We ran hybrid DFT (HSE06) on Al2 Cu1 Ru1 (space group Fm3̄m) and found that its volume is 13.1 Å3/atom.
When MgZnSe2 (space group P3m1) (-2% uniaxial strain along [0001]) is calculated with WC, the volume is 24.8 Å3/atom.
We ran hybrid DFT (HSE06) on Sc4Zr2In2ON (space group I4/mmm) and found that its volume is 17.7 Å3/atom.
We ran r²SCAN+SOC on Ta5Rh (space group Cmmm) and found that its volume is 17.2 Å3/atom.
We ran MACE-MPA-0 (machine-learned potential) on Au9 Li1 Pd2 (space group P3̄m1) and found that its volume is 17.3 Å3/atom.
When Cd1 K1 Li1 S2 (space group I4̄m2) is calculated with hybrid DFT (HSE06), the volume is 23.6 Å3/atom.
We ran PET-OMat-S (machine-learned potential) on Cu1 P2 Zr6 (space group P6̄2m) and found that its volume is 18.9 Å3/atom.
When Al4 N3 P1 (space group Cm) is calculated with DFT (PBEsol), the volume is 12.6 Å3/atom.
When full-Heusler MnCo₂Al is calculated with hybrid DFT (HSE06) (remark: doubtful), the volume is 13.4 Å3/atom.
In the lab, TaPt2 (Cmcm) shows a volume of 15.90 Å³/atom (diffraction). We ran OFR2 on TaPt2 (space group Cmcm) and found that its volume is 15.9 Å3/atom.
When ordered Cd₀.₂₅Hg₀.₇₅S₀.₂₅Te₀.₇₅ (space group Amm2) (+0.8% biaxial strain in the (001) plane) is calculated with DFT (PBEsol), the volume is 32.1 Å3/atom.
Measurements on SeOF2 (Pca21) find a volume of 16.44 Å³/atom (diffraction). We ran r²SCAN+D4 on seleninyl difluoride (space group Pca2₁) and found that its volume is 15.8 Å3/atom.
When K2 Pb1 Sb2 (space group Ibam) is calculated with vdW-DF2, the volume is 45.1 Å3/atom.
When Co2 La1 Ru1 (space group C2/m) is calculated with hybrid DFT (HSE06) (remark: doubtful), the volume is 19.6 Å3/atom.
We ran r²SCAN+rVV10 on theta-MnN (space group I4/mmm) (-3% uniaxial strain along [110]) and found that its volume is 9.0 Å3/atom.
When Au4 Nb1 (space group Fmmm) is calculated with DFT (PBEsol) (remark: doubtful: it relaxed to a cell whose proportions differ from the given one's by over 8%), the volume is 17.0 Å3/atom.
When Ba2Ag2Bi2SeS5 (space group Pm) is calculated with MACE-MPA-0+D3(BJ) (machine-learned potential), the volume is 26.2 Å3/atom.
We ran PET-MAD-S 1.6 (machine-learned potential) on Al3 Cu1 Sn2 Zr3 (space group P6̄2m) and found that its volume is 19.2 Å3/atom.
Experimentally, Gd1 O2 Rb1 (R-3m) has a volume of 17.79 Å³/atom (diffraction). When Gd1 O2 Rb1 (space group R3̄m) is calculated with hybrid DFT (HSE06), the volume is 20.4 Å3/atom.
In experiments on C (Fd-3m), the volume is 5.67 Å³/atom (313 K, diffraction). We ran DFT (r2SCAN) on cubic diamond (carbon) and found that its volume is 5.6 Å3/atom.
When Al2 Ga1 P2 Sb1 (space group I4̄m2) (-3.6% uniaxial strain along [001]) is calculated with DFT (r2SCAN), the volume is 22.9 Å3/atom.
We ran DFT (r2SCAN) on Al1 Ga2 Ir3 Rh3 Sc3 (space group Imm2) and found that its volume is 14.9 Å3/atom.
We ran PET-OMat-S (machine-learned potential) on Al5 Ga1 P6 (space group P4̄m2) (at 1 GPa) and found that its volume is 20.6 Å3/atom.
We ran HISS+SOC on Ge1 Ir1 Ti1 (space group F4̄3m) and found that its volume is 17.0 Å3/atom.